Calculated properties

- zinc blende SnGe: DFT-r2SCAN (remark: without LO-TO splitting) top zone-centre optical mode 236 cm^-1
- Co2Al [P-3m1]: DFT (LDA) net magnetization 0.63 μB/atom
- lanthanum nickel germanide LaNi2Ge2 [I4/mmm, #139]: DFT-PBEsol volume 16.9 Å³/atom
- calcium hydride chloride [P63/mmc, #194]: DFT-PBEsol calculated density 2.577 g/cm3, average nearest-neighbor distance ⟨dNN⟩ 2.444 Å, a-axis length 3.793 Å, cell parameter along the c axis 7.918 Å, Ca-site bond length averaged over the 3 nearest neighbours 2.190 Å; vs experiment: CaHCl (PbClF type, P4/nmm): density 2.45 g/cm³ (298 K)
- antiperovskite Sr3SnO [Pm-3m, #221]: DFT-r2SCAN volume 27.4 Å³/atom
- tantalum niobium carbide Ta3NbC4 [Pmmm, #47]: DFT-r2SCAN (remark: doubtful) electronic DOS in a window of about ±0.2 eV centered on the Fermi energy 0.301 states/eV per atom
- InB2P3 [Cmcm, #63]: DFT-PBEsol (remark: doubtful) electronic DOS in a window of about ±0.4 eV centered on the Fermi energy 0.267 states/eV per atom
- Fe-Co-Pt compound Fe2Co3Pt3 [P4mm, #99]: DFT-r2SCAN net magnetization 1.57 μB/atom
- copper cadmium gallium oxide CuCdGaO3 [P3m1, #156], under an applied pressure of 4 GPa: DFT-r2SCAN volume 10.9 Å³/atom
- 1T-HfS2 [P-3m1]: DFT-HSE06 calculated bandgap 1.64 eV; vs experiment: band gap 1.96 eV
- rutile germanium dioxide [P42/mnm, #136], +1% strain applied along the [001] axis: rigid-ion Morse (force field) volume 9.4 Å³/atom; vs experiment: unstrained GeO2 (P42/mnm): volume 9.26 Å³/atom (diffraction)
- Al5BN6 [P3m1], at 5 GPa: DFT-PBEsol conduction-band effective mass 0.37 mₑ
- Li3N [P6/mmm]: HSE06@PBE calculated bandgap 2.08 eV; vs experiment: band gap 2.2 eV (300 K)
- Pd-Co compound PdCo [P-6m2, #187]: DFT-PBE volume 13.4 Å³/atom
- antifluorite potassium telluride, (110) in-plane biaxial strain of +1%, no out-of-plane cell relaxation: MACE-MPA-0 (machine-learned potential) E(ε) − E(0) 0.980 meV per atom, avg. in-plane stress (+ = tension) 0.331 GPa
- Co-Ni-Al compound CoNi3Al4 [R-3m, #166], ε_biax = +3% in the (0001) plane: SCAN electronic DOS in a window of about ±0.2 eV centered on the Fermi energy 0.534 states/eV per atom
- YSi2NbO8 [I-4m2]: MACE-MPA-0+D3(BJ) (machine-learned potential) bulk modulus K 195 GPa
- fcc hafnium: CHGNet 0.3.0 (machine-learned potential) shear modulus (VRH average) 10.31 GPa, VRH-averaged elastic modulus E 30.02 GPa, C11 115.0 GPa, C12 110.2 GPa, C44 24.15 GPa, polycrystalline Poisson's ratio ν (Hill average) 0.455; vs experiment: Hf (P63/mmc): shear modulus 56 GPa (293 K), Young's modulus 141 GPa (97.0 wt% Hf, 2.8 wt% Zr), Poisson's ratio 0.29 (298 K)
- Sc2Ge2Se2S3 [P3m1], -0.5% biaxial strain in the (0001) plane: PBEsol0 calculated bandgap 1.98 eV
- α-zirconium: PW91+SOC (remark: doubtful) mean Fermi speed 2.882 10⁵ m/s
- Fe-Ni compound Fe2Ni3 [P-3m1, #164], ε_biax = -4.5% in the (0001) plane: PET-OMat-S (machine-learned potential) E(ε) − E(0) 34.32 meV per atom, avg. in-plane stress (+ = tension) -17.98 GPa
- hafnium titanium oxide HfTi2O6 [C222, #21]: DFT-r2SCAN (remark: doubtful) harmonic mean of the directional hole effective masses 1.797 mₑ
- SnSiO4 [Cmmm, #65], ε_biax = -0.8% in the (100) plane: DFT (LDA) E(ε) − E(0) 2.215 meV per atom, avg. in-plane stress (+ = tension) -4.668 GPa
- Fe-Rh-Co compound Fe5Rh4Co [P4/m, #83]: AM05 electronic DOS in a window of about ±0.2 eV centered on the Fermi energy 0.952 states/eV per atom, spin polarization near the Fermi level -75.12 %, largest atomic spin magnetic moment 3.152 Bohr magnetons